Task: estimate the HSE06@PBE result for SnZnO<sub>2</sub> (P4mm).
Answer: calculated energy gap 2.19 eV

Task: estimate the DFT-HSE06 result for GaScO<sub>3</sub> (R3m).
Answer: calculated energy gap 3.70 eV

Task: estimate the GW (G0W0 from PBEsol) result for W<sub>2</sub>MoO<sub>6</sub> (P3m1).
Answer: calculated energy gap 1.14 eV

Task: estimate the RPBE+D3 result for a sheet of ZnSnBr6 (+4% biaxial strain in its plane).
Answer: calculated energy gap 1.95 eV

Q: What does PW91 give for marcasite ferrous disulfide (Pnnm)?
A: The calculated energy gap is 1.01 eV.

Task: estimate the DFT-HSE06 result for Na<sub>2</sub>LiAs<sub>3</sub>S<sub>6</sub> (P2/m).
Answer: calculated energy gap 0.00 eV

Task: estimate the PBE0 result for Pb<sub>2</sub>ZrTiO<sub>6</sub> (lead zirconate titanate 50/50) (P4mm).
Answer: calculated energy gap 4.42 eV

Q: What does DFT-r2SCAN give for HfWO5 (Pmn21) (at 16 GPa)?
A: The calculated energy gap is 1.05 eV.

Task: estimate the DFT-PBEsol result for Tl<sub>3</sub>NbS<sub>2</sub>Se<sub>2</sub> (Fmm2) (-2.4% (001) biaxial strain).
Answer: calculated energy gap 1.34 eV

Task: estimate the PBE+D3(BJ) result for 3R-tungsten(IV) sulfide (R3m) (-0.75% (0001) biaxial strain).
Answer: calculated energy gap 0.93 eV
In experiments on unstrained WS2 (3R, R3m), the optical gap is 2.07 eV.

Q: What does HSE06@PBE give for CdZn<sub>2</sub>SSe<sub>2</sub> (Cm) (+1% axial strain along [100] at fixed cross-section)?
A: The calculated energy gap is 1.81 eV.

Q: What does r²SCAN+rVV10 give for MgI<sub>2</sub> (magnesium diiodide) (R-3m) (-1.5% (0001) biaxial strain)?
A: The calculated energy gap is 3.76 eV.

Task: estimate the DFT (LDA) result for Al<sub>5</sub>InN<sub>6</sub> (P-3m1) (shear strain of +1.8% between the [1-100] and [0001] directions).
Answer: calculated energy gap 2.90 eV

Q: What does PBE0@PBE give for a free-standing 2D crystal of Sn<sub>2</sub>PtSSe<sub>5</sub> (+1.5% equibiaxial in-plane strain)?
A: The calculated energy gap is 2.43 eV.

Task: estimate the DFT-HSE06 result for a sheet of ScGe2SbSe5 (+1.5% biaxial strain in its plane).
Answer: calculated energy gap 0.95 eV

Task: estimate the DFT-PBE result for TeSe<sub>5</sub> (C2) (at a pressure of 1.5 GPa).
Answer: calculated energy gap 0.47 eV

Task: estimate the PBE+D3(BJ) result for CdHgO<sub>2</sub> (P4/mmm) (+1.6% (001) biaxial strain).
Answer: calculated energy gap 0.00 eV

Q: What does SCAN give for 4H-carbon?
A: The calculated energy gap is 4.97 eV.
When C (diamond, Fd-3m) is measured, the band gap is 5.4 eV (0 K).

Task: estimate the DFT (LDA) result for ferroelectric orthorhombic hafnium(IV) oxide.
Answer: calculated energy gap 4.36 eV
In experiments on HfO2 (phase not stated), the band gap is 5.6 eV (approximate, gate dielectric).

Task: estimate the DFT-r2SCAN result for La<sub>2</sub>Sb (I4/mmm) (+1.6% (001) biaxial strain).
Answer: calculated energy gap 0.00 eV
Experimentally, unstrained La2Sb (I4/mmm) has a band gap of 0 eV (a metal, no gap).

Task: estimate the PBE0@PBE result for SiO<sub>2</sub> (silicon(IV) oxide) (P6<sub>3</sub>22).
Answer: calculated energy gap 8.02 eV
As measured, SiO2 (quartz, P3121) has a band gap of 9.0 eV (approximate).

Q: What does DFT-PBE give for GeSi<sub>7</sub>C<sub>8</sub> (P3m1) (-1.5% axial strain in the [0001] direction)?
A: The calculated energy gap is 1.93 eV.

Task: estimate the DFT-HSE06 result for MgCdNF (P3m1) (at a pressure of 6 GPa).
Answer: calculated energy gap 0.23 eV

Task: estimate the PBE0@PBE result for MgZn<sub>2</sub>O<sub>3</sub> (P6<sub>3</sub>mc) (lattice parameters set to CdZn<sub>2</sub>O<sub>3</sub> values).
Answer: calculated energy gap 3.55 eV
In experiments on MgZn2O3 (alloy, P63mc), the band gap is 3.99 eV (film, optical transmission).

Task: estimate the DFT-PBEsol result for GeSi<sub>4</sub> (C2/m).
Answer: calculated energy gap 0.44 eV
In the lab, Si0.8Ge0.2 (alloy, amorphous) shows an optical gap of 1.62 eV (film, hydrogenated (a-Si1-xGex:H), glow discharge).

Task: estimate the DFT-PBE result for LaLu<sub>2</sub>ScO<sub>6</sub> (P3m1).
Answer: calculated energy gap 3.57 eV

Task: estimate the HSE06@PBE result for PbCdTe<sub>2</sub> (P3m1).
Answer: calculated energy gap 1.23 eV

Task: estimate the r²SCAN+rVV10 result for Al<sub>4</sub>PAs<sub>3</sub> (Amm2) (shear strain of +3.6% between the [001] and [010] directions).
Answer: calculated energy gap 1.42 eV

Q: What does DFT-PBEsol give for TaHfC2 (P-6m2)?
A: The calculated energy gap is 0.00 eV.

Task: estimate the DFT (LDA) result for pirquitasite (AZTS) (I-4).
Answer: calculated energy gap 0.54 eV

Task: estimate the DFT-PBE result for α-SnO (P4/nmm) (+1.5% biaxial strain in the (001) plane).
Answer: calculated energy gap 0.23 eV
When unstrained SnO (P4/nmm) is measured, the band gap is 0.7 eV.

Q: What does DFT (LDA) give for TiO2 (P6422) (-1% biaxial strain in the (0001) plane)?
A: The calculated energy gap is 3.41 eV.
Experiment gives unstrained TiO2 (anatase, I41/amd) a band gap of 3.2 eV (bulk).